DFT results

rutile NiF2 by BEEF-vdW → polycrystalline shear modulus G 39.8 GPa, tensile modulus (isotropic) 105 GPa, isotropic Poisson ratio ν 0.322, C11 121 GPa, C12 88.3 GPa, C13 72.5 GPa; vs measured: shear modulus = 45.9 GPa, Poisson's ratio = 0.331 (rutile, 300 K, Hill average from single-crystal elastic constants, ultrasonic pulse), C11 = 145 GPa (300 K, ultrasonic pulse superposition), C12 = 110.4 GPa (300 K, ultrasonic pulse superposition), C13 = 90.9 GPa (300 K, ultrasonic pulse superposition)
Heusler Ru2VSi by optB86b-vdW → unit-cell parameter a 5.905 Å
GdRu2 (space group P63/mmc) by PBE0 → magnetic moment per atom 1.90 Bohr magnetons per atom; vs measured: saturation moment per atom = 2.1 μB (MgZn2 type, 0 K)
lithium calcium osmium oxide LiCa3OsO6 (space group R-3c) by r2SCAN → E_form -2.53 eV/atom
chalcopyrite CuFeS2 by r2SCAN → unit-cell parameter a 5.265 Å, lattice constant c 10.409 Å; vs measured: a = 5.29, c = 10.422 Å (chalcopyrite, tetragonal, 300 K, powder neutron diffraction)
Bi2ZnB2O7 (space group Pba2) by rev-vdW-DF2 → incompressibility 101 GPa
α-Sm by vdW-DF2 → unit-cell parameter a 3.723 Å, lattice constant c 26.864 Å; vs measured: a = 3.629, c = 26.207 Å (rhombohedral, ABABCBCAC stacking, 298 K, hexagonal axes)
rock-salt SrSe by OFR2 → incompressibility 48 GPa; vs measured: bulk modulus = 43 GPa (rock-salt)
galena (PbS) (space group Fm-3m) by HSE06 → unit-cell parameter a 5.964 Å; vs measured: a = 5.93 Å (powder X-ray diffraction)
defect chalcopyrite ZnGa2Se4 (space group I-4) by OFR2 → E_form -0.69 eV/atom
SiS2-type BeBr2 by rev-vdW-DF2 → mean atomic volume 26.3 A^3/atom; vs measured: volume = 26.77 Å³/atom (diffraction)
indium selenide In4Se3 (space group Pnnm) by vdW-DF-cx → longitudinal velocity of sound 3.13 km s⁻¹, transverse sound velocity v_t 1.72 km s⁻¹, Debye temperature (Θ_D) 188 K; vs measured: longitudinal speed of sound = 3.15 km/s (polycrystal, ultrasonic measurement), transverse speed of sound = 1.81 km/s (polycrystal, ultrasonic measurement), Debye temperature = 198 K (from elastic constants, ultrasonic pulse-echo)